Computed values

In₃NSc₅ (space group I4/mcm), spin-paired calculation
functional: DFT-PBE
density: 4.90 g cm⁻³
cohesive energy of the solid: 4.32 eV/atom
electronic DOS g(EF): 0.59 per eV per atom

C₄FeN₄Ni (space group Cmmm)
functional: DFT-r2SCAN
density: 2.18 g cm⁻³
E_compound − E_competing phases: 353 meV per atom
cohesive energy of the solid: 5.58 eV/atom

B₄TiV (space group Immm)
functional: DFT-r2SCAN
volume per atom: 8.1 Å3/atom

Fe₃Ga₂Ir₃ (space group P4/mmm), double counting: fixed, kelvin: 600
functional: PBEsol+DMFT at 600 K with a fixed double counting
share of the density of states projected onto magnetic ions at the poorer gap edge in dynamical mean-field theory (0 if there is no gap or a wide band sets it): 0.0 %
DMFT lasting moment m averaged over the Fe sites: 2.4 Bohr magnetons

Ce₂Ir₃Ru (space group R3̄m), spin-paired calculation
functional: DFT-r2SCAN
shear modulus of elasticity: 51 GPa
Young's modulus (Y): 142 GPa

GdRh₂Si₂ (space group I4/mmm)
functional: DFT-r2SCAN
volume per atom: 16.4 Å3/atom

BaCeO₃ (space group Imma)
functional: the RPA on formation and cohesion (on PBEsol's orbitals)
formation energy E_f at the RPA level: -3.37 eV/atom
experiment: BaCeO3 (Pnma): formation enthalpy -1690 kJ/mol (298.15 K, solution calorimetry in HCl + KI)

F₃PdTl (space group Pm3̄m)
functional: DFT-HSE06
calculated minimum direct band gap: 3.59 eV

HgHf(BO3)2 (space group R-3)
functional: the Bethe-Salpeter equation (on r²SCAN's bands)
lowest singlet exciton binding energy from the Bethe–Salpeter equation: 0.940 eV
singlet–triplet exchange splitting of the lowest exciton: 623.0 meV

PSeU (space group P4/nmm)
functional: DFT-r2SCAN
volume per atom: 21.6 Å3/atom
experiment: volume 21.30 Å³/atom (diffraction)

PSBr3 (space group Pa-3)
functional: r²SCAN+D4
magnetic moment: 0.00 Bohr magnetons per atom

HgPt₂Te₃ (space group P3̄m1)
functional: r²SCAN+rVV10
calculated band gap Eg: 0.00 eV

F₆SrZr (space group Cmme), gap: HSE06, wavelength: 589, thickness: 500
functional: r²SCAN with independent particles and HSE06's gap, where absorption reaches 1 per μm
photon energy at α = 1 × 10⁴ cm⁻¹: 8.89 eV

LuFeC2 (space group Amm2)
functional: DFT-r2SCAN
volume per atom: 11.6 Å3/atom

AsBO₆Ti (space group P1)
functional: DFT-r2SCAN
high-frequency dielectric constant ε∞ (r2SCAN): 3.22

Fe₂O₄Y (space group P2/m)
functional: r²SCAN+U
largest atomic magnetic moment: 3.86 Bohr magnetons
net magnetization: 0.00 T
magnetic energy difference ΔE = E_other − EFM (lowest-energy other order): -65.2 meV per magnetic atom

Ni₃P₂W (space group P2₁/m)
functional: DFT-PBE
density: 9.75 g cm⁻³
E_compound − E_competing phases: 29 meV per atom
cohesive energy of the solid: 5.36 eV/atom
electronic DOS g(EF): 0.38 per eV per atom

Li₄O₅Sb (space group P1̄)
functional: a learned potential, on a structure that the potential relaxed and DFT didn't
volume after relaxation with a machine-learning interatomic potential instead of DFT: 9.23 Å3/atom
ML-potential decomposition energy (negative if stable, structure relaxed by the potential and not by DFT): 76 meV per atom

GaMgSc (space group F4̄3m)
functional: DFT-HSE06
calculated band gap Eg: 0.24 eV

F₂FeHO (space group I4₁22)
functional: r²SCAN+U
calculated minimum direct band gap: 3.05 eV

EuNiCu (space group Imma)
functional: DFT-r2SCAN
volume per atom: 16.5 Å3/atom

Ba₂CuNaO₄ (space group I4/mmm), compare: mixture
functional: LDA against the same mixture
formation energy with respect to competing phases (LDA): -33 meV per atom

Ce2Ni3Si5 (space group Ibam)
functional: DFT-r2SCAN
formation enthalpy: -0.78 eV/atom

AgF₃Ni (space group P3̄1m), start: HSE06
functional: spin-polarised G0W0@HSE06
energy of the lowest unoccupied d state relative to the CBM (G0W0 on HSE06): 2.19 eV

Co₅PdPtV (space group Amm2), double counting: fixed, kelvin: 600
functional: PBEsol+DMFT at 600 K with a fixed double counting, paramagnetic
calculated paramagnetic-phase band gap from dynamical mean-field theory: 0.0 eV
m*/m_DFT from DMFT: 2.1
DMFT Sommerfeld coefficient per mole of formula units: 95.1 mJ/(mol K²)
maximum persistent local moment μ_loc (one Cartesian component, paramagnetic DMFT): 1.0 Bohr magnetons
maximum root-mean-square z component of the instantaneous local moment in DMFT: 1.91 Bohr magnetons

Cs₂F₆V (space group P6₃mc)
functional: r²SCAN+rVV10
remark: the magnetic order is undecided
largest atomic magnetic moment: 0.77 Bohr magnetons
net magnetization: 0.07 T
magnetic energy difference ΔE = E_other − EFM (lowest-energy other order): 0.0 meV per magnetic atom

CrAsO4 (space group I41md), gap: HSE06, wavelength: 589, thickness: 500
functional: an independent-particle absorption spectrum (r²SCAN, shifted to HSE06's gap)
calculated absorption onset relative to the band gap: 1.08 eV
spread of the absorption onset energy E_onset between polarisations: 0.12 eV
optical absorption coefficient α at 589 nm: 0.00 per μm
theoretical maximum solar cell efficiency for a film 500 nm thick: 2.5 %
n at 589 nm: 2.19
birefringence value (Δn) at λ = 589 nm: 0.177

Cs₂INa (space group R3̄m)
functional: DFT-PBE
magnetic moment: 0.00 Bohr magnetons per atom

Br₈HfTh (space group C2)
functional: DFT-HSE06
calculated minimum direct band gap: 3.18 eV

V2O5 (space group C2/m)
functional: DD-r²SCANH
calculated band gap Eg: 4.72 eV
experiment: V2O5 (Pmmn): band gap 2.24 eV (single crystal)

Y6PtI10 (space group P-1), gap: HSE06
functional: the Bethe-Salpeter equation (on r²SCAN's bands, from HSE06's gap)
energy of the lowest optically active exciton (with Eg from HSE06): 1.04 eV

CrFe₃O₆ (space group R3)
functional: r²SCAN+U
calculated minimum direct band gap: 1.91 eV